DFT results

| formula | space group | theory | atomic volume [Å3/atom] | observed |
|---|---|---|---|---|
| Au | Fm$\bar{3}$m, #225 | AM05 | 17 | volume 16.88 Å³/atom (293 K, diffraction) |
| lacunar spinel GaV$_{4}$Se$_{8}$ | F$\bar{4}$3m, #216 | HSE06+D3 | 20 | volume 20.02 Å³/atom (diffraction) |